DFT results

DD-r2SCANH run on Cs2K2CdAsP (R3m) finished: computed bandgap energy = 1.74 eV
DFT-LDA run on ScNb2Si2 (P4/mbm) finished: computed bandgap energy = 0.00 eV
HSE run on NiCo₂Fe₂ (112̄0) surface (#160), 7.4 Å thick layer finished: computed bandgap energy = 0.00 eV
LAK run on half-Heusler HfRhAs (F-43m) finished: computed bandgap energy = 0.63 eV
HSE run on calcium magnesium tungstate (0 1 0) surface (#14), 8.3 Å thick layer finished: computed bandgap energy = 3.58 eV
HISS run on InAgMg₂Se₄ (0 1 0) surface (#8), 8.5 Å thick layer finished: computed bandgap energy = 2.60 eV
HISS run on InPd₂Y₂ (1 0 0) surface (#127), 3.8 Å thick layer finished: computed bandgap energy = 0.00 eV
r²SCAN run on NiPdP (#129) finished: computed bandgap energy = 0.00 eV
TASK run on ordered PbS₀.₅Se₀.₅ (1 1 0) surface (#129), 12.3 Å thick layer finished: computed bandgap energy = 2.41 eV; vs observed: bulk PbS0.5Se0.5 (alloy, Fm-3m): band gap = 0.33 eV (300 K)
HSE run on UBi2O6 (P-3m1), (11-20) surface, 7.7 Å film finished: computed bandgap energy = 3.01 eV
DFT-LDA run on SrMgPdSi2 (I-4m2), (100) surface, 8.5 Å film finished: computed bandgap energy = 0.00 eV
r2SCAN+rVV10 run on CsI₂F (#123) finished: computed bandgap energy = 1.40 eV
N12-SX run on Bi₂S₂Se (0 1 0) surface (#71), 8.3 Å thick layer finished: computed bandgap energy = 1.36 eV
DFT-LDA run on SnCuSb (112̄0) surface (#156), 4.0 Å thick layer finished: computed bandgap energy = 0.00 eV
PBEsol+SOC run on CoUGe (0 1 0) surface (#62), 4.3 Å thick layer finished: computed bandgap energy = 0.00 eV; vs observed: bulk CoUGe (Pnma): band gap = 0 eV (a metal, no gap)
MS0 run on CdSbP (1 0 0) surface (#5), 6.6 Å thick layer (remark: doubtful: the gap is so narrow that the bands may be crossed or inverted) finished: computed bandgap energy = 0.10 eV
r²SCAN run on SnCu₅ (1 0 0) surface (#65), 7.6 Å thick layer finished: computed bandgap energy = 0.00 eV; vs observed: bulk SnCu5 (phase not stated): band gap = 0 eV (metallic, no gap)
HISS run on Sn₃Ge₄C (112̄0) surface (#156), 10.1 Å thick layer finished: computed bandgap energy = 0.00 eV
HSEsol run on Sr5Se4Te (I4/m) finished: computed bandgap energy = 2.82 eV
HSEsol run on HfZrAuAg (P4mm) finished: computed bandgap energy = 0.00 eV
GGA-PBEsol run on ZrTl₂Se₃ (0 1 0) surface (#11), 4.0 Å thick layer finished: computed bandgap energy = 1.62 eV
GGA-PBEsol run on Nb2Mn2Ni2AlGa (P-4m2) finished: computed bandgap energy = 0.00 eV
HSE run on GaY₃Si₃ (1 0 0) surface (#44), 9.7 Å thick layer finished: computed bandgap energy = 0.00 eV
HSE run on CoFe₂ (#187) finished: computed bandgap energy = 0.00 eV
HSE run on MnIr4 (I4/m), (110) surface, 12.7 Å film (remark: not the ground state) finished: computed bandgap energy = 0.00 eV
PBEsol+DMFT run on VNb₃Se₈ (#44) finished: computed bandgap energy = 0.00 eV
HISS run on tetragonal scheelite lutetium niobate finished: computed bandgap energy = 6.30 eV
GGA-PBEsol run on CdZn₃Mg₄Te₈ (#5) finished: computed bandgap energy = 1.67 eV
r2SCAN+rVV10 run on Tl2HgSe2 (Pbam) finished: computed bandgap energy = 0.55 eV
r²SCAN run on Zn₅MgSTe₅ (#6) finished: computed bandgap energy = 1.49 eV
HSE12+SOC run on BiHgCsF₆ (112̄0) surface (#149), 12.5 Å thick layer finished: computed bandgap energy = 5.45 eV
GGA-PBEsol run on CuNiYLa (#216) finished: computed bandgap energy = 0.00 eV